Computed values

Compound	Symmetry	Case	observed	Functional	Remark	Result
Nb2TiGe	Cmcm, orthorhombic	-	-	r2SCAN	-	cell parameter a 6.032 angstrom; unit cell dimension b 9.426 angstrom; c 4.695 angstrom; mass per unit volume 7.622 g/cm³; avg. NN distance rNN 2.732 angstrom
Zn4CdMgSe6	P3m1, trigonal	-2.25% axial strain along [1-100] at fixed cross-section	-	GLLB-SC	-	calculated band gap 1.86 eV
TmKO2	R-3m, rhombohedral	-	-	OFR2	-	density of states N(E) averaged over approximately EF ± 0.2 eV 1.682 states/eV per atom; average electron speed at the Fermi level 0.325 10⁵ m/s; spin polarization around the Fermi energy -100 %; largest atomic spin magnetic moment 1.804 Bohr magnetons
NiRu2Ti	P4/mmm, tetragonal	-	-	PBEsol	-	bulk modulus K 255 GPa
Bi3Pd4Fr8Sb	Imm2, orthorhombic	-	-	r2SCAN	-	mass per unit volume 6.826 g/cm³; avg. NN distance rNN 3.142 angstrom; cell parameter a 12.25 angstrom; unit cell dimension b 14.71 angstrom; c 7.987 angstrom; average of the 2 shortest interatomic distances from the Bi site 2.662 angstrom
AgCoCu2Al6	P3m1	-	-	PBEsol	-	density of states N(E) averaged over approximately EF ± 0.2 eV 0.204 states/eV per atom
ordered Mg2Si0.75Ge0.25O4	Pm, monoclinic	-	-	PBEsol	-	E_form -2.80 eV atom⁻¹
Ga2Y3Mg	P4/mmm, tetragonal	-	-	r2SCAN+rVV10	-	density of states N(E) averaged over approximately EF ± 0.2 eV 0.534 states/eV per atom
VTi2ScO6	R3, rhombohedral	-	-	PBEsol	doubtful	E_form -3.00 eV atom⁻¹
tetragonal barium molybdate	-	-	volume 16.67 Å³/atom (298 K, diffraction)	PBEsol	-	V/N 16.3 A^3/atom
ordered CaMgSi0.5Ge0.5	Pmc21, orthorhombic	-	-	HSE06	-	V/N 23.1 A^3/atom
TiCo5	Cm	-	-	PBEsol	-	density of states N(E) averaged over approximately EF ± 0.2 eV 0.968 states/eV per atom; spin polarization around the Fermi energy -28.43 %; Hill shear modulus 87.97 GPa; Hill-averaged Young's modulus 232.7 GPa; largest atomic spin magnetic moment 1.271 Bohr magnetons; Poisson's ratio νH in the Hill approximation 0.322
BiAt3	R-3, rhombohedral	-	-	r2SCAN+D3(BJ)	-	lowest q = 0 optical phonon frequency ν_opt (minus sign if imaginary) 27.02 1/cm
Co4NbHf5	P4/mmm, tetragonal	-	-	HSE06	-	calculated band gap 0.00 eV
Ni4CoPd	Pmmm, orthorhombic	-	-	WC	-	density of states N(E) averaged over approximately EF ± 0.2 eV 1.280 states/eV per atom; spin polarization around the Fermi energy -75.68 %; largest atomic spin magnetic moment 1.871 Bohr magnetons
ZrSe2O6	P-3m1	+3% biaxial strain in the (0001) plane, other dimensions held	-	DSH	-	calculated min. direct gap 6.744 eV